DFT results

1. 15R-zinc sulfide (space group R3m), under uniaxial strain of +3.6% in the [11$\bar{2}$0] direction, other dimensions fixed: vdW-DF3-opt1 theoretical smallest direct gap 1.798 eV; vs measured: ZnS (sphalerite, F-43m): band gap = 3.8 eV (p-type)
2. ordered Zn$_{0.4}$Hg$_{0.6}$Te (space group I$\bar{4}$m2): GW (G0W0@r2SCAN) theoretical smallest direct gap 0.696 eV
3. ScVO4 (space group P2/c), -0.8% uniaxial strain along [010]: r2SCANh theoretical smallest direct gap 3.244 eV; vs measured: unstrained ScVO4 (I41/amd): optical gap = 3.49 eV (77 K, lowest band of the luminescence excitation spectrum)
4. Sr$_{4}$SbBiO (space group I4mm): hybrid DFT (HSE06) theoretical smallest direct gap 1.701 eV
5. In$_{3}$GaSbAs$_{3}$ (space group Amm2): hybrid DFT (HSE06) theoretical smallest direct gap 0.327 eV, hole mass (harmonic mean over directions) 0.059 m_e, shear modulus (Hill average) 30.96 GPa, Young's modulus (Hill average) 78.54 GPa, Poisson's ratio (Hill average) 0.268, Vickers hardness (empirical estimate) 4.676 GPa
6. barium nickelate (space group P6$_{3}$mc), +2% biaxial strain parallel to (0001), zero out-of-plane strain: r2SCANh theoretical smallest direct gap 2.820 eV
7. B4 magnesium selenide: DFT (r2SCAN) theoretical smallest direct gap 3.353 eV; vs measured: MgSe (zinc blende, F-43m): band gap = 4.05 eV (300 K)
8. Al$_{2}$Te$_{5}$ (space group Cmc2$_{1}$), (001) plane strained biaxially by +1%: r2SCANh+SOC theoretical smallest direct gap 1.691 eV
9. gallium oxide (space group R3m), (0001) plane strained biaxially by -1.5%: DFT-PBEsol theoretical smallest direct gap 2.225 eV; vs measured: unstrained Ga2O3 (β, C2/m): smallest direct gap = 4.9 eV (ARPES)
10. ZnGa$_{2}$SiN$_{4}$ (space group I$\bar{4}$2m): PBEsol0 theoretical smallest direct gap 4.611 eV
11. MgCdSTe (space group P3m1): r2SCAN50 theoretical smallest direct gap 3.875 eV
12. Rb$_{2}$Li$_{2}$SSe (space group P4mm), fixed K$_{2}$Li$_{2}$SSe cell: CAM-B3LYP theoretical smallest direct gap 6.841 eV
13. Lu$_{3}$YO$_{6}$ (space group P3m1): optB88-vdW theoretical smallest direct gap 4.143 eV
14. K2NaLiSe2 (space group P-4m2), on the lattice of K2NaLiS2: DFT-PBEsol theoretical smallest direct gap 2.784 eV
15. MgZn$_{2}$In$_{2}$Se$_{6}$ (space group P1), (100) plane strained biaxially by -1%: revPBE0 theoretical smallest direct gap 2.662 eV
16. carbon diselenide (space group Cmce), at 1.5 GPa: DFT (r2SCAN) theoretical smallest direct gap 2.151 eV
17. Y$_{2}$C$_{3}$N$_{6}$ (space group C2/m), (001) plane strained biaxially by +2.4%: LC-ωPBE theoretical smallest direct gap 9.028 eV, energy relative to the unstrained cell 7.665 meV/atom, mean in-plane stress, positive in tension 3.886 GPa
18. InAl$_{3}$P$_{2}$Sb$_{2}$ (space group P$\bar{4}$m2), fixed InGa$_{3}$P$_{2}$Sb$_{2}$ cell: GW (G0W0@r2SCAN) theoretical smallest direct gap 1.877 eV
19. MgHgSn$_{2}$As$_{3}$P (space group P1), (001) plane strained biaxially by +0.75%: DFT (r2SCAN) theoretical smallest direct gap 0.276 eV
20. Sr2TeH2 (space group I4/mmm): DFT (r2SCAN) theoretical smallest direct gap 2.275 eV
21. Zn$_{3}$CdO$_{2}$S$_{2}$ (space group C2), (001) plane strained biaxially by +2%: GW (G0W0@HSE06) theoretical smallest direct gap 2.499 eV
22. InGa$_{3}$PSb$_{3}$ (space group P3m1), under uniaxial strain of -3% in the [1$\bar{1}$00] direction, other dimensions fixed: hybrid DFT (HSE06) (remark: doubtful) theoretical smallest direct gap 0.267 eV
23. lanthanum copper oxyselenide (space group P4/nmm): DFT (r2SCAN) theoretical smallest direct gap 1.840 eV; vs measured: band gap = 2.82 eV (tetragonal, direct)
24. KLiO (space group F$\bar{4}$3m): hybrid DFT (HSE06) theoretical smallest direct gap 4.052 eV
25. SnPtS$_{2}$Se$_{2}$ (space group Imm2): hybrid DFT (HSE06) theoretical smallest direct gap 1.397 eV, hole mass (harmonic mean over directions) 0.586 m_e
26. IGZO (space group R3m), -1.5% axial strain in the [11$\bar{2}$0] direction: hybrid DFT (HSE06) theoretical smallest direct gap 3.009 eV, energy relative to the unstrained cell 1.463 meV/atom, uniaxial stress, positive in tension -2.727 GPa; vs measured: unstrained InGaZnO4 (R-3m): band gap = 3.27 eV (powder, optical gap)
27. Ca$_{2}$ZrGeN$_{4}$ (space group P2/m), at 4 GPa: evGW0@PBEsol theoretical smallest direct gap 1.620 eV
28. BaSrZr2O6 (space group Imm2): LMBJ theoretical smallest direct gap 4.611 eV
29. SrClI (space group P3m1): r2SCAN-L theoretical smallest direct gap 4.542 eV
30. CsHO (space group Cmc2$_{1}$), (001) plane strained biaxially by +1.5%: r2SCAN+D3(BJ) theoretical smallest direct gap 4.543 eV
31. Na$_{2}$YBiTe$_{4}$ (space group P2/m), (100) plane strained biaxially by +2%: WC theoretical smallest direct gap 1.388 eV
32. SnPtS$_{2}$Te$_{2}$ (space group P2/m), -1.2% axial strain in the [100] direction: HSE12s theoretical smallest direct gap 0.585 eV